Computed values

MnFeCoSn (Pmmm, No. 47) / optB88-vdW / net moment 1.47 μB/atom; vs measured: MnFeCoSn (alloy, F-43m): saturation moment per atom = 1.01 μB (SQUID magnetometry)
Ni2PdO4 (Cmmm, No. 65) / hybrid DFT (HSE06) / net moment 0.00 μB/atom
Co5Ge (Amm2, No. 38) / HISS (remark: doubtful: the cell isn't fully relaxed) / net moment 1.61 μB/atom
Cu2CoGeSe4 (I-42m) / HSE12 / net moment 0.00 μB/atom
TaMoS3Te (P3m1, No. 156), +2% equibiaxial strain in (0001) / OFR2 / net moment 0.12 μB/atom
CoCu7 (Fm-3m, No. 225) / hybrid DFT (HSE06) (remark: not the ground state) / net moment 0.26 μB/atom
KLu2FeO6 (R-3, No. 148) / HISS / net moment 0.30 μB/atom
LiFeHf2O6 (R3, No. 146), at the lattice parameters of LiFeTi2O6 / DFT (PBEsol) / net moment 0.50 μB/atom
NiLi7 (Fm-3m, No. 225), at the lattice parameters of NiAg7 / hybrid DFT (HSE06) / net moment 0.08 μB/atom
W2MnS4Se2 (P3m1, No. 156) / hybrid DFT (HSE06) (remark: not the ground state) / net moment 0.33 μB/atom
ZrSc2Fe3Pt6 (C2/m, No. 12) / SCAN+rVV10 / net moment 0.65 μB/atom
Nb2Mn3Ge (R-3m) / mBEEF / net moment 0.83 μB/atom